* AsAuSn(11-20) slab (P3m1), 3.9 Å film: optB88-vdW electron work function 4.8 eV
* MoMnAs (F-43m), (110) surface, 9.9 Å film: DFT (r2SCAN) (remark: doubtful) maximum atom-resolved spin moment 3.119 μB
* In2GaTe2Se (I4mm), (100) surface, 8.4 Å film: DFT (r2SCAN) electron work function 4.6 eV
* W2MoCo3 (Pmm2), neutral Co vacancy (next to 6 Co, 1 Mo and 5 W), 36-atom cell: optB88-vdW near-Fermi-level density of states (DOS, window half-width ≈ 0.4 eV) 1.179 states/eV per atom
* Al2NP (P-4m2), C-for-N substitution (CN), 1 in 8: DFT (PBEsol) near-Fermi-level density of states (DOS, window half-width ≈ 0.4 eV) 0.201 states/eV per atom
* Ag3S3Te(0 0 1) slab (P2_1/m), 8.1 Å film: rev-vdW-DF2 electron work function 5.1 eV
* CaInMg(10-10) slab (P-62m), 6.9 Å film: hybrid DFT (HSE06) calculated electronic band gap 0.0 eV
* HfPtSi (Pnma), Al-for-Pt substitution (AlPt), 1 in 8: DFT (r2SCAN) energy of substitution 2.1 eV
* Ni3W(10-10) slab (P6_3/mmc), 8.7 Å film: EAM (force field) specific surface energy 1.7 J m⁻²
* L12 Fe3Ni(1 1 1) slab, 6.0 Å film: optB86b-vdW magnetization M 2.1 μ_B/atom
* Ga3Nb4Ta(1 0 1) slab (I4/mcm), 6.8 Å film: hybrid DFT (HSE06) (remark: doubtful: it includes the strain energy of another functional's geometry) specific surface energy 2.3 J m⁻²
* CuSiO3 (copper(II) metasilicate) (Pmma): DD-r²SCANH (remark: not the ground state; doubtful) calculated largest spacing between adjacent energy levels near the Fermi level 5.493 eV [measured: CuSiO3 (dehydrated dioptase, R-3): band gap = 3.52 eV (powder, 300 K, UV-VIS reflectance)]
* InNbO3, neutral vacancy on the Nb sublattice (VNb) in a sheet, 30-atom cell: DFT (PBEsol) (remark: doubtful: differences from other cells or methods may come from unequal k-meshes, smearings or other settings) maximum atom-resolved spin moment 0.156 μB
* AuMgSr(0 1 0) slab (Pnma), 4.5 Å film: hybrid DFT (HSE06) near-Fermi-level density of states (DOS, window half-width ≈ 0.2 eV) 0.427 states/eV per atom
* PtS6Zr2 (C2/m): r²SCAN+D3(BJ) electron band mass 0.99 mₑ
* CsBeF3 (P212121), (001) surface, 6.5 Å film: hybrid DFT (HSE06) calculated electronic band gap 8.1 eV
* Ga2PdPt3Y2 (P3m1): SCAN+rVV10 near-Fermi-level density of states (DOS, window half-width ≈ 0.4 eV) 0.476 states/eV per atom
* AuMgNNi2 (P4/mmm), Cd-for-Mg substitution (CdMg), 1 in 6: DFT (PBEsol) near-Fermi-level density of states (DOS, window half-width ≈ 0.4 eV) 0.669 states/eV per atom
* La4Te3S (R-3m), (11-20) surface, 10.9 Å film: N12 (remark: doubtful: it includes the strain energy of another functional's geometry) specific surface energy 0.8 J m⁻²
* GaGeMg2(0 1 0) slab (P2_1/m), 6.0 Å film: DFT (r2SCAN) electron work function 4.1 eV
* SrSnO3 (Cmcm), (110) surface, 12.2 Å film: hybrid DFT (HSE06) calculated electronic band gap 3.4 eV [measured: bulk SrSnO3 (Pnma): band gap = 3.93 eV]
* Ni5Si, (010) surface slab, about 11 Å thick: HSE12s magnetization M 0.7 μ_B/atom
* In6P2As3Sb (P1), neutral P vacancy (site 2 of 2), 24-atom cell, from the pure elements: DFT (r2SCAN) formation energy 2.5 eV
* AgRuSn4 (Fmmm): DFT (r2SCAN) unit cell dimension a 9.459 angstrom, unit-cell parameter b 9.478 angstrom, unit cell dimension c 11.46 angstrom
* Bi4Mg4Pd5 (R3m), In-for-Mg substitution (InMg) (13-fold site), 6.25% In: DFT (PBEsol) near-Fermi-level density of states (DOS, window half-width ≈ 0.4 eV) 0.347 states/eV per atom
* Fe6GaMn (P-6m2), neutral Ga-on-Fe antisite (GaFe) (site 2 of 2), 24-atom cell, from the pure elements: hybrid DFT (HSE06) (remark: doubtful: it includes the strain energy of another functional's geometry) formation energy -0.3 eV
* awaruite (FeNi3), (3 1 1) facet, 6.3 Å film: hybrid DFT (HSE06) calculated electronic band gap 0.0 eV
* ordered Cd0.25Zn0.75Se0.5Te0.5(11-20) slab (P3m1), 6.3 Å film: r²SCAN+D3(BJ)-ATM electron affinity (EA) 3.4 eV
* Pd6YZn5(0 1 0) slab (Cmmm), 12.3 Å film: DFT (PBEsol) specific surface energy 1.6 J m⁻²
* BaGaPt (P2_13): HISS near-Fermi-level density of states (DOS, window half-width ≈ 0.4 eV) 0.505 states/eV per atom
* Nb2W2STe7 (P3m1): r²SCAN+rVV10 unit cell dimension a 3.554 angstrom, unit cell dimension c 27.81 angstrom
* ordered chalcopyrite zinc tin diphosphide, Co-for-Zn substitution (CoZn), 12.5% Co: PBEsol+DMFT maximum dynamically screened moment of a d shell in the paramagnetic state 2.585 μB, largest instantaneous d-shell magnetic moment 2.698 μB